Calculated properties

OFR2 gives Ti6FeRuRh4 (I4/mmm) (remark: doubtful: it includes the strain energy of another functional's geometry) an E_form of -0.69 eV/atom.
HSE06 gives AsCdScSe (R3m) (remark: doubtful: it includes the strain energy of another functional's geometry) an E_form of -0.95 eV/atom.
TM predicts that Cd4S2SeTe (I-4m2) has an E_form of -0.46 eV/atom.
BEEF-vdW predicts that Sn5Zn (Cmmm) has an E_form of 0.10 eV/atom.
LDA predicts that As2In5PSb2 (C2/m) (remark: doubtful: it includes the strain energy of another functional's geometry) has an E_form of -0.02 eV/atom.
PBEsol gives B4Co4NbTa (Cmmm) an E_form of -0.62 eV/atom.
PBEsol gives AgCoCuTi (P4mm) an E_form of -0.05 eV/atom.
PBEsol gives Li4Ag4SeS3 (Cm) an E_form of -0.68 eV/atom.
MACE-MPA-0 (machine-learned potential) gives ZrNi4Zn (F-43m) an E_form of -0.41 eV/atom.
PBEsol predicts that BiSe2Tl (R3m) has an E_form of -0.41 eV/atom.
MACE-MPA-0+D3(BJ) (machine-learned potential) gives CaClO (C2/m) an E_form of -2.47 eV/atom.
RPA@r2SCAN gives ZrAuAl (F-43m) an E_form of -0.56 eV/atom.
PET-OMAD-S (machine-learned potential) gives ScCd2 (P6/mmm) an E_form of -0.29 eV/atom.
LDA gives Na2MoBr6 (R-3) (remark: doubtful: it includes the strain energy of another functional's geometry) an E_form of -1.23 eV/atom.
PBEsol gives AlGa4Pt2Sr (Amm2) an E_form of -0.54 eV/atom.
Experiment gives Zr2Al3 (Fdd2) a formation enthalpy of -270 kJ/mol (Knudsen effusion). HSE06 gives Zr2Al3 (Fdd2) an E_form of -0.60 eV/atom.
TPSS gives Ge2MoSiTi3W2 (Amm2) an E_form of -0.47 eV/atom.
r2SCAN+D4 gives CsGaHP (P3m1) an E_form of -0.45 eV/atom.
r²SCAN gives CdNiPbRh (F-43m) an E_form of 0.07 eV/atom.
PET-MAD-S 1.6 (machine-learned potential) gives C2NbSiTa2 (I4mm) an E_form of -0.40 eV/atom.
PBEsol gives LaAlSe2 (P21) an E_form of -1.34 eV/atom.
MACE-MPA-0 (machine-learned potential) predicts that CrFeCoSi (F-43m) has an E_form of -0.28 eV/atom.
MACE-MPA-0 (machine-learned potential) gives Ir4In4AlB (C2/m) an E_form of -0.30 eV/atom.
r²SCAN predicts that Mo3S5Te3Ti (P3m1) (remark: doubtful: it includes the strain energy of another functional's geometry) has an E_form of -0.77 eV/atom.